Formula	Space group	Case	Method	Calculated band gap [eV]	experiment
Pb2SnTe4	Ama2	-	PBE0@PBE	1.72	-
C14 ScFe2	-	ε_biax = -3% in the (10-10) plane, all other strains zero	LDA	0.00	-
AsGaSc2N4	Pm	-	LDA	1.23	-
Ag2IBr	Amm2	-	GFN1-xTB (tight binding)	1.31	-
monoclinic ZrO2	P21/c	+2% uniaxial strain along [001], other dimensions held	HSE06@PBE	5.61	unstrained ZrO2 (P21/c): band gap = 5.5 eV
Au2VCS	P-6m2	-	LDA	0.00	-
SnSiS4	C2	-	HSE	2.75	-
GaSc5N6	Amm2	-1% equibiaxial strain in (001)	GLLB-SC	2.30	-
HfSSe	P3m1	+0.5% equibiaxial strain in (0001)	LDA	0.39	-
InGa3Te4	P3m1	-	PBE0	1.46	-
AgCd2CCl	Pmm2	ordered, space group P4mm	r²SCAN	1.26	-
ReMoS4	P-3m1	-	GGA-PBEsol	0.00	-